Computed values

Formula & Symmetry & Case & Functional & Remark & Result & experimental value \\
\hline
MoAl & #65 & +3% uniaxial strain along [100] & DFT-r2SCAN & - & volume per atom 15.3 Å³ per atom & - \\
RbGaOSe & #25 & on the lattice of KGaOSe & PW91 & - & DOS near EF (about ±0.2 eV) 0.168 states/eV per atom; average vF 3.868 10⁵ m/s & - \\
HfZr3O8 & Amm2 & - & DFT-PBEsol & - & maximum distance from O to its first-shell neighbors 2.594 Å & - \\
Tl2MnGeTe4 & I-42m & +2.4% biaxial strain in the (001) plane & DFT-PBEsol & - & length of lattice vector a 8.485 Å; unit-cell parameter c 6.659 Å; density 7.250 g/cm3; average nearest-neighbor distance 2.814 Å; shortest Mn–X distance (X in the first shell) 2.695 Å; maximum distance from Mn to its first-shell neighbors 2.695 Å & unstrained Tl2MnGeTe4 (I-42m): a = 8.399, c = 6.963 Å \\
ScFeAl2O6 & #164 & - & DFT-PBE & not the ground state; doubtful: the gap is so narrow that the bands may be inverted & CBM effective mass 2.01 mₑ & - \\
Cd2PI & #160 & - & DFT (LDA) & - & volume per atom 30.0 Å³ per atom & - \\
Cd2SSe & #115 & -1.5% biaxial strain in the (110) plane & DFT (LDA) & - & strain energy per atom 1.826 meV atom⁻¹; average in-plane stress (tensile positive) -0.761 GPa & - \\
LiAuO & Fddd & at 5 GPa & DFT-PBE & - & calculated lowest direct band-gap energy E_dir 0.433 eV & - \\
Sr3SnO4 & - & two-dimensional crystal & DFT-PBE & doubtful & ionization energy 3.00 eV & - \\
Cd4CCl4 & I4/mmm & - & PET-OMAD-S (machine-learned potential) & - & volume per atom 18.6 Å³ per atom & - \\
GeSi7 & #38 & - & RPBE & - & volume per atom 21.3 Å³ per atom & - \\
NbVS2Se2 & P3m1 & at 1.5 GPa & DFT (LDA) & - & DOS near EF (about ±0.2 eV) 0.719 states/eV per atom; spin polarization near the Fermi level -7.14 %; largest single-site spin moment (m_max) 0.702 μB & - \\
Sn2S3Se & #156 & at 2 GPa & PBE+D3(BJ) & - & volume per atom 22.0 Å³ per atom & - \\
Zr2Nb2Si3Ge & #6 & - & PET-MAD-S 1.6 (machine-learned potential) & - & frequency of the lowest Γ-point optical mode (negative values denote imaginary frequencies) 125.7 cm^-1 & - \\
ScSbSeTe2 & P21/m & -1.5% biaxial strain in the (001) plane & PET-OMAD-S+D3(BJ) (machine-learned potential) & - & volume per atom 26.6 Å³ per atom & - \\
TaNbC & #10 & - & PET-OMat-S (machine-learned potential) & - & K0 221 GPa & - \\